With PET-OMat-S (machine-learned potential), we obtain for Cd1 Ga2 Se4 [Aem2, No. 39] a ΔHf of -0.60 eV/atom. With DFT-PBEsol, we obtain for Al1 Ga1 N3 Sc1 [P3m1, No. 156] a ΔHf of -1.15 eV/atom. Calculations on Cd2 O6 Sb1 Sc1 [Fm-3m, No. 225] with DFT-PBEsol yield a ΔHf of -1.63 eV/atom. With PBE+D3(BJ), we obtain for InGa3S4 [P3m1] a ΔHf of -0.68 eV/atom. Calculations on ordered Sc₀.₅Al₀.₅N [P3m1, No. 156] with RPBE yield a ΔHf of -1.47 eV/atom. With DFT-PBEsol, we obtain for Co3 Pd1 [C2/m, No. 12] a ΔHf of 0.07 eV/atom. Calculations on B1 Fe2 Si1 Sm1 [Cmcm, No. 63] with DFT-PBE yield a ΔHf of -0.41 eV/atom. Calculations on ordered Sb₂S₁.₅Se₁.₅ [P2/m, No. 10] with PBE+D3(BJ) yield a ΔHf of -0.29 eV/atom. With DFT-PBE, we obtain for As2 Se3 V3 [P-62m, No. 189] (remark: doubtful: it includes the strain energy of another functional's geometry) a ΔHf of -0.23 eV/atom. Calculations on TlI-type SnS with DFT (LDA) yield a ΔHf of -0.56 eV/atom. As measured, SnS (Pnma) has a formation enthalpy of -100 kJ/mol, or -0.518 eV/atom (298 K). With DFT-PBE, we obtain for TiSiC2 [Cm] a ΔHf of -0.14 eV/atom. With revPBE, we obtain for B2 RuZr [Pm-3m, No. 221] a ΔHf of -0.65 eV/atom. Measurements on it find a formation enthalpy of -137 kJ/mol (calorimetry). Calculations on Cr1 Ga1 Mn2 N1 [P4/mmm, No. 123] with PET-OMat-S (machine-learned potential) yield a ΔHf of -0.32 eV/atom. With MACE-MPA-0+D3(BJ) (machine-learned potential), we obtain for β-Si₃N₄ a ΔHf of -1.29 eV/atom. Measurements on it find a formation enthalpy of -828 kJ/mol (powder, 298.15 K, fluorine combustion calorimetry). With DFT-PBEsol, we obtain for Cu1 O3 Pt2 [I4/mmm, No. 139] (remark: doubtful: it includes the strain energy of another functional's geometry) a ΔHf of 0.01 eV/atom. Calculations on ordered In₀.₂Ga₀.₄Al₀.₄P [R3m, No. 160] with DFT-r2SCAN yield a ΔHf of -0.56 eV/atom. Calculations on C1 Ge3 Si3 Sn1 [Amm2, No. 38] with DFT-PBE yield a ΔHf of 0.40 eV/atom. With DFT-PBEsol, we obtain for Ni1 Pd1 Sn2 [P-3m1, No. 164] a ΔHf of -0.34 eV/atom. Calculations on La1 O6 Sn2 Sr1 [R32, No. 155] with DFT-r2SCAN (remark: doubtful: it includes the strain energy of another functional's geometry) yield a ΔHf of -2.53 eV/atom. With DFT-r2SCAN, we obtain for Co3 Pd2 Ru1 Si3 [Amm2, No. 38] a ΔHf of -0.43 eV/atom. Calculations on Co2 Pt1 Si6 [Immm, No. 71] with DFT-PBE yield a ΔHf of -0.47 eV/atom. With DFT-PBEsol, we obtain for ordered Cd₀.₂Hg₀.₈S [R3m, No. 160] a ΔHf of -0.26 eV/atom. With DFT-r2SCAN, we obtain for Ba3 O9 Sn1 Ti2 [Cmmm, No. 65] a ΔHf of -3.09 eV/atom. Calculations on Al1 Mn2 O5 [Cmcm, No. 63] with PBE+U yield a ΔHf of -2.33 eV/atom.